At the DFT (r2SCAN) level, Ba2SrWO6 (R3) shows a calculated density of 6.34 g/cm3, an energy above the convex hull of competing phases of 102 meV/atom and a cohesive energy per atom of 5.98 eV/atom.

At the DFT (PBE) level, cubic Cs₃LaF₆ (Fm3̄m, #225) shows an atomic volume of 27.9 Å³/atom.

At the DFT (r2SCAN) level, La2Ti2Sb2O3 (I4/mmm) shows a formation enthalpy of -2.45 eV/atom.

According to DFT (PBE), cubic BN (F4̄3m, #216) has an atomic volume of 6.0 Å³/atom. Measurements on it find a volume of 5.91 Å³/atom (diffraction).

At the DFT (PBE) level, YCo2Si2 (I4/mmm) shows a calculated density of 5.95 g/cm3, an energy above the convex hull of competing phases of -84 meV/atom, a cohesive energy per atom of 5.50 eV/atom and a DOS at the Fermi level of 0.55 per eV per atom.

According to r²SCAN+rVV10, hexagonal Sr₂TlN (P6₃/mmc, #194) has an atomic volume of 26.8 Å³/atom.

At the hybrid DFT (HSE06) level, tetragonal NaBaH₃ (I4/mcm, #140) shows a calculated band gap E_g of 3.29 eV.

At the DFT (PBE) level, rhombohedral YO (R3̄m, #166) shows an atomic volume of 19.6 Å³/atom.

According to r²SCAN+U, monoclinic CdNiF₅ (C2/c, #15) has a net magnetization of 0.00 μB per atom.

At the DFT (PBE) level, orthorhombic YCo₄Ga (Cmmm, #65) shows a formation enthalpy of -0.23 eV/atom.

According to DFT (r2SCAN), rhombohedral RbKZrF₆ (R3, #146) has a net magnetization of 0.00 μB per atom.

At the r²SCAN+rVV10 level, TaO2F (Pnma) shows an incompressibility of 77 GPa. In experiments on TaO2F (Pm-3m), the bulk modulus is 36 GPa.

At the DFT (r2SCAN) level, Zr14Nb2Fe3 (P6/mmm) (remark: the magnetic order is undecided) shows a maximum on-site magnetic moment of 2.42 μ_B, a μ_0M_s of 0.00 T, an absolute spin polarisation at the Fermi level of 0.0 % and a magnetic energy difference ΔE = E_other − E_FM (lowest-energy other order) of -1 meV per magnetic atom.

At the r²SCAN+rVV10 level, monoclinic Rb₃SbSe₂F₄ (C2, #5) shows a net magnetization of 0.00 μB per atom.

At the DFT (r2SCAN) level, hexagonal LuTiTaB₆ (P6̄m2, #187) shows a modulus of rigidity of 245.4 GPa and an E-modulus of 555 GPa.

At the DFT (r2SCAN) level, cubic LaAg₃F₁₂ (Im3̄, #204) shows a calculated band gap E_g of 2.05 eV.

According to hybrid DFT (HSE06), tetragonal Cs₂KBiF₆ (I4/m, #87) has a calculated E_g (direct) of 6.50 eV.

According to DFT (r2SCAN), orthorhombic Li₄CuNBr₂ (Immm, #71) has a formation enthalpy of -1.04 eV/atom.

At the r²SCAN+rVV10 level, KAg2TaS4 (Ama2) shows a net magnetization of 0.00 μB per atom.

According to r²SCAN+U, KFe2Mo2O10H3 (C2/m) has a maximum altermagnetic spin splitting of 0.11 eV, a mean altermagnetic band splitting of 0.041 eV and an energy by which the lowest altermagnetic ordering is favored over its best non-AM competitor of 0.0 meV per magnetic atom.

At the DFT (r2SCAN) level, tetragonal CaAg₂ZrF₈ (I4̄, #82) shows a formation enthalpy of -3.12 eV/atom.

According to r²SCAN+rVV10, monoclinic Cu₃Mo₂Cl₉ (Cm, #8) has an atomic volume of 21.3 Å³/atom.

At the r²SCAN+rVV10 level, tetragonal RbHgCl₃ (P4/mmm, #123) shows a calculated band gap E_g of 1.88 eV.

At the DFT (r2SCAN) level, ReFeP (P-62m) (no spin) shows an incompressibility of 312 GPa.